{"formula": "MgSiN2", "sg": "Pna21", "case": "temperature: 300", "xc": "Boltzmann equation in PET-MAD, on a structure that the potential relaxed and DFT didn't", "average lattice thermal conductivity at 300 K from the Boltzmann transport equation with a machine-learned potential [W m⁻¹ K⁻¹]": 48.53, "highest principal lattice thermal conductivity at 300 K from the Peierls–Boltzmann equation with a machine-learned force field [W m⁻¹ K⁻¹]": 49.84, "min. principal κ_L (300 K, BTE, MLIP) [W m⁻¹ K⁻¹]": 46.24, "ratio of largest to smallest principal lattice thermal conductivity at 300 K from the phonon Boltzmann equation with a machine-learnt potential": 1.08, "isotopically pure mean κ_L at 300 K (MLIP, BTE) [W m⁻¹ K⁻¹]": 50.58, "average phonon broadening relative to mode frequency at 300 K from the BTE with a machine-learning force field [%]": 0.47}
{"formula": "MgRh2O4", "sg": "Fd-3m", "case": "temperature: 300", "xc": "Boltzmann equation in PET-MAD, on a structure that the potential relaxed and DFT didn't", "average lattice thermal conductivity at 300 K from the Boltzmann transport equation with a machine-learned potential [W m⁻¹ K⁻¹]": 52.58, "highest principal lattice thermal conductivity at 300 K from the Peierls–Boltzmann equation with a machine-learned force field [W m⁻¹ K⁻¹]": 52.58, "min. principal κ_L (300 K, BTE, MLIP) [W m⁻¹ K⁻¹]": 52.58, "ratio of largest to smallest principal lattice thermal conductivity at 300 K from the phonon Boltzmann equation with a machine-learnt potential": 1.00, "isotopically pure mean κ_L at 300 K (MLIP, BTE) [W m⁻¹ K⁻¹]": 52.84, "average phonon broadening relative to mode frequency at 300 K from the BTE with a machine-learning force field [%]": 0.54}
{"formula": "Ga2ZnTe4", "sg": "I-4", "case": "temperature: 300", "xc": "Boltzmann equation in PET-MAD, on a structure that the potential relaxed and DFT didn't", "average lattice thermal conductivity at 300 K from the Boltzmann transport equation with a machine-learned potential [W m⁻¹ K⁻¹]": 6.13, "highest principal lattice thermal conductivity at 300 K from the Peierls–Boltzmann equation with a machine-learned force field [W m⁻¹ K⁻¹]": 6.80, "min. principal κ_L (300 K, BTE, MLIP) [W m⁻¹ K⁻¹]": 5.79, "ratio of largest to smallest principal lattice thermal conductivity at 300 K from the phonon Boltzmann equation with a machine-learnt potential": 1.17, "isotopically pure mean κ_L at 300 K (MLIP, BTE) [W m⁻¹ K⁻¹]": 6.30, "average phonon broadening relative to mode frequency at 300 K from the BTE with a machine-learning force field [%]": 0.80}
{"formula": "benitoite-type BaSi4O9", "case": "temperature: 300", "xc": "Boltzmann equation in PET-MAD, on a structure that the potential relaxed and DFT didn't", "average lattice thermal conductivity at 300 K from the Boltzmann transport equation with a machine-learned potential [W m⁻¹ K⁻¹]": 5.29, "highest principal lattice thermal conductivity at 300 K from the Peierls–Boltzmann equation with a machine-learned force field [W m⁻¹ K⁻¹]": 8.70, "min. principal κ_L (300 K, BTE, MLIP) [W m⁻¹ K⁻¹]": 3.58, "ratio of largest to smallest principal lattice thermal conductivity at 300 K from the phonon Boltzmann equation with a machine-learnt potential": 2.43, "isotopically pure mean κ_L at 300 K (MLIP, BTE) [W m⁻¹ K⁻¹]": 5.35, "average phonon broadening relative to mode frequency at 300 K from the BTE with a machine-learning force field [%]": 1.34}
{"formula": "ScLaSe3", "sg": "Pnma", "case": "temperature: 300", "xc": "Boltzmann equation in PET-MAD, on a structure that the potential relaxed and DFT didn't", "average lattice thermal conductivity at 300 K from the Boltzmann transport equation with a machine-learned potential [W m⁻¹ K⁻¹]": 2.17, "highest principal lattice thermal conductivity at 300 K from the Peierls–Boltzmann equation with a machine-learned force field [W m⁻¹ K⁻¹]": 2.47, "min. principal κ_L (300 K, BTE, MLIP) [W m⁻¹ K⁻¹]": 1.94, "ratio of largest to smallest principal lattice thermal conductivity at 300 K from the phonon Boltzmann equation with a machine-learnt potential": 1.28, "isotopically pure mean κ_L at 300 K (MLIP, BTE) [W m⁻¹ K⁻¹]": 2.21, "average phonon broadening relative to mode frequency at 300 K from the BTE with a machine-learning force field [%]": 1.48}
{"formula": "MnMgTe2", "sg": "P-4m2", "case": "temperature: 300", "xc": "Boltzmann equation in PET-OMat, on a structure that the potential relaxed and DFT didn't", "remark": "without scattering by spins", "average lattice thermal conductivity at 300 K from the Boltzmann transport equation with a machine-learned potential [W m⁻¹ K⁻¹]": 10.49, "highest principal lattice thermal conductivity at 300 K from the Peierls–Boltzmann equation with a machine-learned force field [W m⁻¹ K⁻¹]": 10.56, "min. principal κ_L (300 K, BTE, MLIP) [W m⁻¹ K⁻¹]": 10.35, "ratio of largest to smallest principal lattice thermal conductivity at 300 K from the phonon Boltzmann equation with a machine-learnt potential": 1.02, "isotopically pure mean κ_L at 300 K (MLIP, BTE) [W m⁻¹ K⁻¹]": 10.79, "κ_L along a at 300 K (MLIP, BTE) [W m⁻¹ K⁻¹]": 10.56}
{"formula": "Y2O2S", "sg": "P-3m1", "case": "temperature: 300", "xc": "Boltzmann equation in PET-MAD, on a structure that the potential relaxed and DFT didn't", "average lattice thermal conductivity at 300 K from the Boltzmann transport equation with a machine-learned potential [W m⁻¹ K⁻¹]": 13.95, "highest principal lattice thermal conductivity at 300 K from the Peierls–Boltzmann equation with a machine-learned force field [W m⁻¹ K⁻¹]": 15.45, "min. principal κ_L (300 K, BTE, MLIP) [W m⁻¹ K⁻¹]": 10.95, "ratio of largest to smallest principal lattice thermal conductivity at 300 K from the phonon Boltzmann equation with a machine-learnt potential": 1.41, "isotopically pure mean κ_L at 300 K (MLIP, BTE) [W m⁻¹ K⁻¹]": 14.02, "average phonon broadening relative to mode frequency at 300 K from the BTE with a machine-learning force field [%]": 1.17}
{"formula": "CdZn3O4", "sg": "P3m1", "case": "temperature: 300", "xc": "Boltzmann equation in PET-MAD, on a structure that the potential relaxed and DFT didn't", "average lattice thermal conductivity at 300 K from the Boltzmann transport equation with a machine-learned potential [W m⁻¹ K⁻¹]": 15.22, "highest principal lattice thermal conductivity at 300 K from the Peierls–Boltzmann equation with a machine-learned force field [W m⁻¹ K⁻¹]": 18.16, "min. principal κ_L (300 K, BTE, MLIP) [W m⁻¹ K⁻¹]": 9.34, "ratio of largest to smallest principal lattice thermal conductivity at 300 K from the phonon Boltzmann equation with a machine-learnt potential": 1.95, "isotopically pure mean κ_L at 300 K (MLIP, BTE) [W m⁻¹ K⁻¹]": 16.30, "average phonon broadening relative to mode frequency at 300 K from the BTE with a machine-learning force field [%]": 1.10}
{"formula": "Sn2CdCaAs4", "sg": "I-4", "case": "temperature: 300", "xc": "Boltzmann equation in PET-MAD, on a structure that the potential relaxed and DFT didn't", "average lattice thermal conductivity at 300 K from the Boltzmann transport equation with a machine-learned potential [W m⁻¹ K⁻¹]": 1.51, "highest principal lattice thermal conductivity at 300 K from the Peierls–Boltzmann equation with a machine-learned force field [W m⁻¹ K⁻¹]": 1.59, "min. principal κ_L (300 K, BTE, MLIP) [W m⁻¹ K⁻¹]": 1.35, "ratio of largest to smallest principal lattice thermal conductivity at 300 K from the phonon Boltzmann equation with a machine-learnt potential": 1.17, "isotopically pure mean κ_L at 300 K (MLIP, BTE) [W m⁻¹ K⁻¹]": 1.52, "average phonon broadening relative to mode frequency at 300 K from the BTE with a machine-learning force field [%]": 2.76}
{"formula": "ordered Cd0.25Zn0.75S", "sg": "P-43m", "case": "temperature: 300", "xc": "Boltzmann equation in PET-MAD, on a structure that the potential relaxed and DFT didn't", "average lattice thermal conductivity at 300 K from the Boltzmann transport equation with a machine-learned potential [W m⁻¹ K⁻¹]": 13.83, "highest principal lattice thermal conductivity at 300 K from the Peierls–Boltzmann equation with a machine-learned force field [W m⁻¹ K⁻¹]": 13.83, "min. principal κ_L (300 K, BTE, MLIP) [W m⁻¹ K⁻¹]": 13.83, "ratio of largest to smallest principal lattice thermal conductivity at 300 K from the phonon Boltzmann equation with a machine-learnt potential": 1.00, "isotopically pure mean κ_L at 300 K (MLIP, BTE) [W m⁻¹ K⁻¹]": 14.58, "average phonon broadening relative to mode frequency at 300 K from the BTE with a machine-learning force field [%]": 1.45}
{"formula": "ZnGa2O4", "sg": "Fd-3m", "case": "temperature: 300", "xc": "Boltzmann equation in PET-OMat, on a structure that the potential relaxed and DFT didn't", "average lattice thermal conductivity at 300 K from the Boltzmann transport equation with a machine-learned potential [W m⁻¹ K⁻¹]": 18.53, "highest principal lattice thermal conductivity at 300 K from the Peierls–Boltzmann equation with a machine-learned force field [W m⁻¹ K⁻¹]": 18.53, "min. principal κ_L (300 K, BTE, MLIP) [W m⁻¹ K⁻¹]": 18.53, "ratio of largest to smallest principal lattice thermal conductivity at 300 K from the phonon Boltzmann equation with a machine-learnt potential": 1.00, "isotopically pure mean κ_L at 300 K (MLIP, BTE) [W m⁻¹ K⁻¹]": 18.78, "average phonon broadening relative to mode frequency at 300 K from the BTE with a machine-learning force field [%]": 1.70, "lab value": "thermal conductivity = 19.46 W/(m K) (polycrystal, 295 K)"}
{"formula": "ZnTiF6", "sg": "R-3", "case": "temperature: 300", "xc": "Boltzmann equation in PET-MAD, on a structure that the potential relaxed and DFT didn't", "average lattice thermal conductivity at 300 K from the Boltzmann transport equation with a machine-learned potential [W m⁻¹ K⁻¹]": 3.02, "highest principal lattice thermal conductivity at 300 K from the Peierls–Boltzmann equation with a machine-learned force field [W m⁻¹ K⁻¹]": 3.59, "min. principal κ_L (300 K, BTE, MLIP) [W m⁻¹ K⁻¹]": 2.74, "ratio of largest to smallest principal lattice thermal conductivity at 300 K from the phonon Boltzmann equation with a machine-learnt potential": 1.31, "isotopically pure mean κ_L at 300 K (MLIP, BTE) [W m⁻¹ K⁻¹]": 3.03, "average phonon broadening relative to mode frequency at 300 K from the BTE with a machine-learning force field [%]": 4.79}
{"formula": "VSnO4", "sg": "Cmmm", "case": "temperature: 300", "xc": "Boltzmann equation in PET-OMat, on a structure that the potential relaxed and DFT didn't", "remark": "without scattering by spins", "average lattice thermal conductivity at 300 K from the Boltzmann transport equation with a machine-learned potential [W m⁻¹ K⁻¹]": 21.82, "highest principal lattice thermal conductivity at 300 K from the Peierls–Boltzmann equation with a machine-learned force field [W m⁻¹ K⁻¹]": 25.12, "min. principal κ_L (300 K, BTE, MLIP) [W m⁻¹ K⁻¹]": 17.84, "ratio of largest to smallest principal lattice thermal conductivity at 300 K from the phonon Boltzmann equation with a machine-learnt potential": 1.41, "isotopically pure mean κ_L at 300 K (MLIP, BTE) [W m⁻¹ K⁻¹]": 22.24, "κ_L along a at 300 K (MLIP, BTE) [W m⁻¹ K⁻¹]": 22.51}
{"formula": "Sc2O3", "sg": "Ia-3", "case": "temperature: 300", "xc": "Boltzmann equation in PET-MAD, on a structure that the potential relaxed and DFT didn't", "average lattice thermal conductivity at 300 K from the Boltzmann transport equation with a machine-learned potential [W m⁻¹ K⁻¹]": 12.63, "highest principal lattice thermal conductivity at 300 K from the Peierls–Boltzmann equation with a machine-learned force field [W m⁻¹ K⁻¹]": 12.63, "min. principal κ_L (300 K, BTE, MLIP) [W m⁻¹ K⁻¹]": 12.63, "ratio of largest to smallest principal lattice thermal conductivity at 300 K from the phonon Boltzmann equation with a machine-learnt potential": 1.00, "isotopically pure mean κ_L at 300 K (MLIP, BTE) [W m⁻¹ K⁻¹]": 12.64, "average phonon broadening relative to mode frequency at 300 K from the BTE with a machine-learning force field [%]": 1.30, "lab value": "thermal conductivity = 16.5 W/(m K) (undoped)"}
{"formula": "Bi2Se3", "sg": "R-3m", "case": "temperature: 300", "xc": "Boltzmann equation in PET-MAD, on a structure that the potential relaxed and DFT didn't", "average lattice thermal conductivity at 300 K from the Boltzmann transport equation with a machine-learned potential [W m⁻¹ K⁻¹]": 1.85, "highest principal lattice thermal conductivity at 300 K from the Peierls–Boltzmann equation with a machine-learned force field [W m⁻¹ K⁻¹]": 2.40, "min. principal κ_L (300 K, BTE, MLIP) [W m⁻¹ K⁻¹]": 0.77, "ratio of largest to smallest principal lattice thermal conductivity at 300 K from the phonon Boltzmann equation with a machine-learnt potential": 3.10, "isotopically pure mean κ_L at 300 K (MLIP, BTE) [W m⁻¹ K⁻¹]": 1.86, "average phonon broadening relative to mode frequency at 300 K from the BTE with a machine-learning force field [%]": 3.83, "lab value": "thermal conductivity = 1.8 W/(m K) (300 K, less the electrons' part)"}
{"formula": "RbCu2TaTe4", "sg": "Ama2", "case": "temperature: 300", "xc": "Boltzmann equation in PET-MAD, on a structure that the potential relaxed and DFT didn't", "average lattice thermal conductivity at 300 K from the Boltzmann transport equation with a machine-learned potential [W m⁻¹ K⁻¹]": 0.37, "highest principal lattice thermal conductivity at 300 K from the Peierls–Boltzmann equation with a machine-learned force field [W m⁻¹ K⁻¹]": 0.58, "min. principal κ_L (300 K, BTE, MLIP) [W m⁻¹ K⁻¹]": 0.22, "ratio of largest to smallest principal lattice thermal conductivity at 300 K from the phonon Boltzmann equation with a machine-learnt potential": 2.69, "isotopically pure mean κ_L at 300 K (MLIP, BTE) [W m⁻¹ K⁻¹]": 0.37, "average phonon broadening relative to mode frequency at 300 K from the BTE with a machine-learning force field [%]": 5.35}